DFT results

Within rev-vdW-DF2, CdSiTe₂ in P6̄m2 is found to have an E_f of 0.10 eV/atom.

ReTiNb₂ in P2/m was studied in r2SCAN, where its calculated Eg equals 0.00 eV.

T2-Al₂MgC₂ (biaxial ε∥ = +1.2%, (0001) plane) was studied in HSE06@PBE, where its calculated minimum direct energy gap equals 3.777 eV.

epsilon-TaN in P6̄2m was studied in rSCAN (remark: doubtful: it includes the strain energy of another functional's geometry), where its E_f equals -1.39 eV/atom. Measurements on TaN (phase not stated) find a formation enthalpy of -58.2 kcal/mol (298 K).

AlGa₂N₃ in P3m1 (pressurized to 12 GPa) was studied in PW91, where its calculated Eg equals 2.87 eV. Measurements on AlGa2N3 (alloy, P63mc) find a band gap of 4.09 eV (film, photoluminescence peak).

FeLiS₂O₈ in C2/m (biaxial ε∥ = +1.5%, (100) plane) was studied in PBE+U, where its maximum atom-resolved spin moment equals 4.177 μB. In experiments on unstrained FeLiS2O8 (P21/c), the ordered moment is 4.33 μB (for Fe, 1.85 K, neutron powder diffraction).

Within PET-MAD-S 1.6 (machine-learned potential), Tl₂Ag₂AsCl in Pmn2₁ ([001] axis strained uniaxially by +1%) is found to have a cell volume per atom of 28.0 Å³/atom.

SrY2Si2 in P4mm (+2% uniaxial strain along [001], other dimensions held) was studied in PBEsol, where its calculated Eg equals 0.00 eV.